crystal & symmetry & case & method & remark & K0 [GPa] & expt. \\
\hline
Ga2BaGeO6 & R-3, rhombohedral & - & r²SCAN & - & 116 & - \\
IrPdBaSi2 & I-4m2, tetragonal & - & PET-OMat-S (machine-learned potential) & - & 59 & - \\
NiSi & C2/m & - & PET-OMAD-S (machine-learned potential) & - & 181 & NiSi (Pnma): bulk modulus = 165 GPa (powder, 300 K, synchrotron X-ray diffraction in a diamond anvil cell) \\
GaZn2PN4 & I-4, tetragonal & - & GGA-PBEsol & - & 195 & - \\
PbBaGe2O6 & Fm-3m, cubic & - & GGA-PBEsol & - & 169 & - \\
Cd3Be2Se5 & Imm2 & - & PET-OMat-S (machine-learned potential) & - & 54 & - \\
ZnTe & P6422 & - & SevenNet-l3i5 (machine-learned potential) & - & 49 & ZnTe (F-43m): bulk modulus = 51 GPa \\
ScB4N5 & I-4, tetragonal & - & r²SCAN & - & 301 & - \\
Hg3MgSe3Te & P3m1, trigonal & - & PET-OMAD-S+D3(BJ) (machine-learned potential) & - & 50 & - \\
InPd3 & Pm-3m, cubic & - & r²SCAN & - & 162 & - \\
Ca4SbSe2Cl & I4/mmm, tetragonal & lattice fixed to that of Ca4AsSe2Cl & MACE-MPA-0 (machine-learned potential) & - & 52 & - \\
NiFe3 & R-3m, rhombohedral & - & EAM (force field) & - & 162 & - \\
GaCoSc2 & P4/mmm, tetragonal & - & DFT-LDA & - & 113 & - \\
Mg2InSbO6 & R3 & - & r²SCAN & - & 169 & - \\
NiAl2B2 & P4/mbm & - & GGA-PBEsol & - & 191 & - \\
GaZn2Sc & Cmcm, orthorhombic & - & PET-OMat-S (machine-learned potential) & - & 80 & - \\
Ag5ScAs & P4/mmm, tetragonal & lattice fixed to that of ScPd5As & r²SCAN & - & 205 & - \\
LaCoAs & I41md & - & HSE & doubtful: a missing or small moment may come from starting with too little spin, or none & 106 & - \\
Pd3P2O8 & P-1, triclinic & - & MACE-MPA-0 (machine-learned potential) & - & 43 & - \\
Fe3Ta2Hf & P4/mmm, tetragonal & lattice fixed to that of NbTa2Fe3 & r²SCAN & - & 206 & - \\
Sc5Ta4S & I4/mmm & - & PET-OMat-S (machine-learned potential) & - & 79 & - \\
CuPt3Si6 & R-3m, rhombohedral & - & MACE-MPA-0 (machine-learned potential) & - & 129 & - \\
PuGa3 & Pm-3m & - & PET-OMat-S (machine-learned potential) & - & 64 & - \\
VLiTe2 & P63/mmc, hexagonal & - & PET-MAD-S 1.6 (machine-learned potential) & - & 50 & - \\